Computed values

HSEsol gives NaLi3Cl4 in Cmmm a computed direct gap E_g^dir of 7.30 eV, a density of 2.19 g cm⁻³ and a decomposition energy ΔE_d (compound minus competing phases) of 19 meV/atom.

HSE06 gives NaAuF6 in R-3 a computed VBM–CBM gap of 4.54 eV.

HSE06 predicts that AgBS2 in I-42d has a computed direct gap E_g^dir of 3.14 eV.

HSE06 gives CaMg2AsP in P3m1 a computed direct gap E_g^dir of 2.83 eV.

As measured, EuZn2Ge2 (I4/mmm) has a saturation moment per atom of 1.32 μB (powder, in a saturating field, 2 K, magnetization at 5.5 T). r²SCAN predicts that EuZn2Ge2 in I4/mmm has a magnetic moment per atom of 1.40 μ_B/atom.

r²SCAN predicts that rhombohedral CsGeBr3 in R3m has a density of 4.03 g cm⁻³, a decomposition energy ΔE_d (compound minus competing phases) of -30 meV/atom and an E_coh of 2.95 eV atom⁻¹.

r2SCAN+U gives ScWO3 in R3c a highest magnetic moment on any atom of 1.43 μB, a spontaneous magnetization of 0.00 T and a lowest energy among non-FM spin configurations, referenced to FM of -79 meV per magnetic atom.

r²SCAN gives zirconium thallium carbide MAX phase a magnetic moment per atom of 0.00 μ_B/atom.